Cr2.5W2.5Si3 (I4/mcm, tetragonal), random solid solution / DFT-r2SCAN / mean atomic volume: 13 Å^3/atom
Pt2AsTe (R3m, rhombohedral) / r²SCAN+rVV10 / mean atomic volume: 21 Å^3/atom
USbTe (P4/nmm, tetragonal) / r²SCAN+rVV10 / mean atomic volume: 29 Å^3/atom; vs measured: volume 28.15 Å³/atom (diffraction)
CaGe3Se4 (Pm, monoclinic) / r²SCAN+rVV10 / mean atomic volume: 24 Å^3/atom
Fe0.75Co0.25Si (P213, cubic), random solid solution / DFT-r2SCAN / mean atomic volume: 11 Å^3/atom
YCr0.5Mn0.5O3 (Pnma), random alloy / r²SCAN+U / mean atomic volume: 11 Å^3/atom
AgGaSSe (I-42d, tetragonal), random solid solution / DFT-r2SCAN / mean atomic volume: 23 Å^3/atom
Pu2TeI2 (R-3m) / r²SCAN+rVV10 / mean atomic volume: 36 Å^3/atom
PdIrSr6 (C2/m, monoclinic) / r²SCAN+rVV10 / mean atomic volume: 42 Å^3/atom
Ni3P (I-4, tetragonal) / DFT-r2SCAN / mean atomic volume: 11 Å^3/atom; vs measured: volume 10.98 Å³/atom (diffraction)
CdMo6S8 (R-3) / DFT-r2SCAN / mean atomic volume: 18 Å^3/atom
Sn2Te3 (R-3m, rhombohedral) / r²SCAN+rVV10 / mean atomic volume: 32 Å^3/atom
Ni0.75Fe0.25WO4 (P2/c, monoclinic), random solid solution / r²SCAN+U / mean atomic volume: 11 Å^3/atom
MoSe1.778S0.222 (P63/mmc, hexagonal), random solid solution / r²SCAN+rVV10 / mean atomic volume: 20 Å^3/atom
BaGe2As2 (P42mc, tetragonal) / r²SCAN+rVV10 / mean atomic volume: 26 Å^3/atom; vs measured: volume 26.26 Å³/atom (diffraction)
ScTe (P63/mmc) / DFT-r2SCAN / mean atomic volume: 25 Å^3/atom; vs measured: volume 24.71 Å³/atom (293 K, diffraction)
Mg0.622Zn0.378Se (F-43m, cubic), random solid solution / r²SCAN+rVV10 / mean atomic volume: 25 Å^3/atom
HfSe5 (Cmcm) / r²SCAN+rVV10 / mean atomic volume: 26 Å^3/atom
MgCuAs (P4/nmm) / DFT-r2SCAN / mean atomic volume: 16 Å^3/atom; vs measured: volume 16.31 Å³/atom (diffraction)
Ca0.75Sc0.25Cu2Si2 (I4/mmm, tetragonal), random solid solution / DFT-r2SCAN / mean atomic volume: 16 Å^3/atom
LaV0.25Y0.75O3 (P21/c, monoclinic), random solid solution / r²SCAN+U / mean atomic volume: 15 Å^3/atom
Au2Sb3Xe2F19 (P-1, triclinic) / r²SCAN+rVV10 / mean atomic volume: 17 Å^3/atom
La2Sn0.5Zr1.5O7 (Fd-3m), random alloy / DFT-r2SCAN / mean atomic volume: 14 Å^3/atom
In2Sc4O9 (P-3c1, trigonal) / DFT-r2SCAN / mean atomic volume: 12 Å^3/atom